Computed values

At the HSE06@PBE level, CdZnCl₄ (C2/m, no. 12) shows a computed Eg^dir of 5.209 eV.
At the PET-OMat-S (machine-learned potential) level, BiRuO₃ (R3c, no. 161) shows an atomic volume of 12 Å^3/atom.
At the vdW-DF-cx level, a sheet of GeScSbSe4 (R3m) (2 layers) shows an energy of cleavage of 0.4 J m-2.
At the GFN1-xTB (tight binding) level, a neutral Nb-on-W antisite in NbWSe4 (P-6m2) (24-atom cell) shows a density of states N(E) averaged over approximately EF ± 0.4 eV of 0.733 states/eV per atom.
In experiments on PdSe (P42/mbc), the volume is 19.50 Å³/atom (153 K, diffraction). At the DFT-PBEsol level, PdSe (P6₃/mmc, no. 194) shows an atomic volume of 18 Å^3/atom.
According to PBE+SOC, the (110) surface of L10 PdAu (P4/mmm) (8.0 Å film) has a computed bandgap of 0.0 eV.
According to DFT (r2SCAN), a neutral lanthanum antisite on the indium site in LaIn₃ (Pm3̄m, no. 221) (periodic cell with 32 atoms) has a density of states N(E) averaged over approximately EF ± 0.4 eV of 0.457 states/eV per atom.
According to MACE-MPA-0 (machine-learned potential), Ca4SnPbO8 (P2/m) has a shear modulus (VRH average) of 55.43 GPa, an aggregate Young's modulus Y (VRH) of 142.7 GPa, a highest zone-center phonon frequency of the computed cell of 557.2 cm-1, a mixing energy relative to Ca₂PbO₄ and Ca₂SnO₄ in the Pbam structure of 3.441 meV per atom, a Poisson's ratio from the Hill-averaged bulk and shear moduli of 0.287 and an isotropic aggregate VP of 5.954 km s⁻¹.
At the PET-MAD-S 1.6 (machine-learned potential) level, HfZr₂TiN₄ (Cmmm, no. 65) shows a bulk modulus K of 219 GPa.
According to DFT (r2SCAN), a neutral Nb-on-Ta antisite in VTaNbC3 (P-1) (24-atom cell) has a density of states N(E) averaged over approximately EF ± 0.4 eV of 0.382 states/eV per atom.
According to PET-OMat-S (machine-learned potential), InGaSbBi (R3m, no. 160) has a C44 of 15.00 GPa.
According to DFT-PBE, the (010) surface of TaTiO4 (Cmmm) (6.8 Å film) has an electron work function of 4.0 eV.
According to PBE+D3(BJ), a two-dimensional crystal of SnPtS₄ (P2/m, no. 10) (3-layer stack) has a computed bandgap of 1.1 eV.
At the DFT-PBE level, the (010) surface of AuCuSn8 (C222) (11.7 Å film) shows an electron work function of 4.0 eV.
At the SCAN level, an indium atom occupying a tin lattice site (site 1 of 5) in SnGe (Imm2, no. 44) (doped with 20% indium) (remark: doubtful) shows a density of states N(E) averaged over approximately EF ± 0.4 eV of 0.199 states/eV per atom.
According to MS2, a two-dimensional crystal of GaSBr (Pmmn, no. 59) (1L nanosheet) has a computed bandgap of 1.8 eV.
According to DFT-PBEsol, rock-salt SrSe (Fm3̄m, no. 225) has a Poisson's ratio from the Hill-averaged bulk and shear moduli of 0.235, an isotropic aggregate VP of 4.268 km s⁻¹, a S-wave velocity of the polycrystalline material of 2.511 km s⁻¹ and an elastic Debye temperature θD of 267.1 K.
According to DFT-PBE, a neutral Bi-on-Te antisite in a sheet of Bi2Te2Se (35-atom cell) has a computed width of the largest electronic gap close to EF of 0.732 eV and a computed energy separation between the highest filled and lowest empty states of 0.000 eV.
According to DFT (r2SCAN), the (010) facet of Cd₂SiO₄ (Pbam, no. 55) (9.7 Å thin film) has a surface formation energy of 1.5 J m-2.
According to DFT-PBE, Cd substituting for In in InAlO3 (R32) (1 in 8) has a cell length a of 5.252 Å, a lattice parameter c of 13.76 Å, a ⟨dNN⟩ (dopant site, 6-fold coordination) of 2.301 Å and a volume change per atom of 0.448 %.
At the DFT-PBEsol level, NbSb₅O₆ (I4/mmm, no. 139) (remark: doubtful: the cell and its end members may not have kept one structure) shows a mixing energy relative to NbO and SbO in the Pm3̄m structure of 39.11 meV per atom.
According to PW91, NaCdO₂ (R3̄m, no. 166) (remark: doubtful) has a density of states N(E) averaged over approximately EF ± 0.4 eV of 0.930 states/eV per atom.
In experiments on the (110) surface of InP (F-43m), the electron affinity is 4.38 eV (single crystal, (110) face, photoelectric threshold minus gap). At the HSE06@PBE level, the (110) facet of zinc-blende InP (6.3 Å thin film) shows an EA of 4.3 eV.
According to DFT-PBEsol, the (010) facet of HfWO₄ (Pmmm, no. 47) (3.4 Å thin film) has an electron work function of 4.6 eV.